Computed values

Calculations on NbMoO4 (space group P2/c) with r²SCAN+U yield a maximum local magnetic moment of 1.74 μB, a magnetisation μ0M of 0.00 T and an energy gain of the FM state over the most stable alternative spin configuration of -62 meV per magnetic atom.

Calculations on rhombohedral Na1 Ni1 O4 V1 (space group #148) with DFT (r2SCAN) yield a maximum local magnetic moment of 1.59 μB, a magnetisation μ0M of 0.00 T and an energy gain of the FM state over the most stable alternative spin configuration of -47 meV per magnetic atom.

Calculations on triclinic Cu1 O7 Pt2 V1 (space group #2) with r²SCAN+U yield a maximum local magnetic moment of 0.75 μB, a magnetisation μ0M of 0.00 T and an energy gain of the FM state over the most stable alternative spin configuration of -17 meV per magnetic atom.

Calculations on HfTiVO6 (space group P42nm) with r²SCAN+U (remark: the magnetic order is undecided) yield a maximum local magnetic moment of 0.82 μB, a magnetisation μ0M of 0.12 T and an energy gain of the FM state over the most stable alternative spin configuration of 0.0 meV per magnetic atom.

Calculations on Ta2V4O9 (space group P-3c1) with r²SCAN+U yield a maximum local magnetic moment of 2.04 μB, a magnetisation μ0M of 0.00 T and an energy gain of the FM state over the most stable alternative spin configuration of -208 meV per magnetic atom.

Calculations on tetragonal divanadium nitride (space group #136) with DFT (r2SCAN) (remark: the magnetic order is undecided) yield a maximum local magnetic moment of 0.18 μB, a magnetisation μ0M of 0.00 T, a modulus of the electron spin polarization P(EF) of 0.00 % and an energy gain of the FM state over the most stable alternative spin configuration of 0.0 meV per magnetic atom.

With r²SCAN+U, we obtain for Mn2TiO6 (space group P42/mnm) a maximum local magnetic moment of 2.53 μB, a magnetisation μ0M of 0.00 T and an energy gain of the FM state over the most stable alternative spin configuration of -14 meV per magnetic atom.

With DFT (r2SCAN), we obtain for tetragonal Ba3 Ca4 Cs1 (space group #123) a maximum local magnetic moment of 0.05 μB, a modulus of the electron spin polarization P(EF) of 25 % and an energy gain of the FM state over the most stable alternative spin configuration of 10 meV per magnetic atom.

Calculations on tetragonal H4 Li4 Ni1 (space group #86) with DFT (r2SCAN) yield a maximum local magnetic moment of 0.66 μB, a magnetisation μ0M of 0.00 T and an energy gain of the FM state over the most stable alternative spin configuration of -47 meV per magnetic atom.

Calculations on Nb3Au (space group Pm-3n) with DFT (r2SCAN) (remark: the magnetic order is undecided) yield a maximum local magnetic moment of 0.14 μB, a magnetisation μ0M of 0.11 T, a modulus of the electron spin polarization P(EF) of 14 % and an energy gain of the FM state over the most stable alternative spin configuration of 2 meV per magnetic atom.

With r²SCAN+U, we obtain for monoclinic Co3 Mn5 O9 (space group #4) a maximum local magnetic moment of 4.01 μB, a magnetisation μ0M of 0.35 T and an energy gain of the FM state over the most stable alternative spin configuration of -95 meV per magnetic atom.

With r²SCAN+U, we obtain for CaNi2F6 (space group P-31m) (remark: the magnetic order is undecided) a maximum local magnetic moment of 1.75 μB, a magnetisation μ0M of 0.41 T and an energy gain of the FM state over the most stable alternative spin configuration of 0.0 meV per magnetic atom.

With DFT (r2SCAN), we obtain for FeCoNiGa (space group F-43m) a maximum local magnetic moment of 3.14 μB, a magnetisation μ0M of 1.34 T, a modulus of the electron spin polarization P(EF) of 37 % and an energy gain of the FM state over the most stable alternative spin configuration of 95 meV per magnetic atom.

With r²SCAN+U+rVV10, we obtain for monoclinic Cs2 F6 Mn1 O6 Ta2 Zr1 (space group #12) (remark: the magnetic order is undecided) a maximum local magnetic moment of 4.22 μB, a magnetisation μ0M of 0.00 T and an energy gain of the FM state over the most stable alternative spin configuration of 0.0 meV per magnetic atom.

With DFT (r2SCAN), we obtain for MgCoIn (space group P42/mmc) a maximum local magnetic moment of 1.41 μB, a magnetisation μ0M of 0.00 T, a modulus of the electron spin polarization P(EF) of 0.00 % and an energy gain of the FM state over the most stable alternative spin configuration of -90 meV per magnetic atom.

With r²SCAN+U, we obtain for Ni17O4(AsO6)2(AsO4)4 (space group P2/m) a maximum local magnetic moment of 1.69 μB, a magnetisation μ0M of 0.00 T and an energy gain of the FM state over the most stable alternative spin configuration of -47 meV per magnetic atom.

With DFT (r2SCAN), we obtain for Cs2Cr3Te4 (space group C2/c) (remark: the magnetic order is undecided) a maximum local magnetic moment of 3.62 μB, a magnetisation μ0M of 0.00 T and an energy gain of the FM state over the most stable alternative spin configuration of -44 meV per magnetic atom.

Calculations on monoclinic Mn4 O8 Rb1 (space group #12) with DFT (r2SCAN) (remark: the magnetic order is undecided) yield a maximum local magnetic moment of 2.72 μB, a magnetisation μ0M of 0.00 T, a modulus of the electron spin polarization P(EF) of 0.00 % and an energy gain of the FM state over the most stable alternative spin configuration of -9 meV per magnetic atom.

Calculations on Hf5Zr3Ti (space group P-62m) with DFT (r2SCAN) (remark: the magnetic order is undecided) yield a maximum local magnetic moment of 0.36 μB, a magnetisation μ0M of 0.01 T, a modulus of the electron spin polarization P(EF) of 4 % and an energy gain of the FM state over the most stable alternative spin configuration of 2 meV per magnetic atom.

Calculations on cubic Cu3 Na1 O4 (space group #223) with DFT (r2SCAN) (remark: the magnetic order is undecided) yield a maximum local magnetic moment of 0.27 μB, a magnetisation μ0M of 0.00 T, a modulus of the electron spin polarization P(EF) of 0.00 % and an energy gain of the FM state over the most stable alternative spin configuration of -3 meV per magnetic atom.

With DFT (r2SCAN), we obtain for full-Heusler Co₂FeSi a maximum local magnetic moment of 3.10 μB, a magnetisation μ0M of 1.59 T, a modulus of the electron spin polarization P(EF) of 71 % and an energy gain of the FM state over the most stable alternative spin configuration of 185 meV per magnetic atom. When it is measured, the ordered moment is 2.6 μB (L2_1 full Heusler, for Fe, 300 K, XMCD at L2) and the saturation magnetisation is 1.546 T (bulk).

Calculations on tetragonal nickel niobate (space group #136) with r²SCAN+U yield a maximum local magnetic moment of 1.70 μB, a magnetisation μ0M of 0.00 T and an energy gain of the FM state over the most stable alternative spin configuration of -4 meV per magnetic atom.

Calculations on TaVP4 (space group Pmc21) with DFT (r2SCAN) (remark: the magnetic order is undecided) yield a maximum local magnetic moment of 0.92 μB, a magnetisation μ0M of 0.13 T, a modulus of the electron spin polarization P(EF) of 26 % and an energy gain of the FM state over the most stable alternative spin configuration of 1 meV per magnetic atom.

Calculations on cubic Bi5 Se8 (space group #216) with r²SCAN+rVV10 (remark: the magnetic order is undecided) yield a maximum local magnetic moment of 0.08 μB, a magnetisation μ0M of 0.02 T and a modulus of the electron spin polarization P(EF) of 24 %.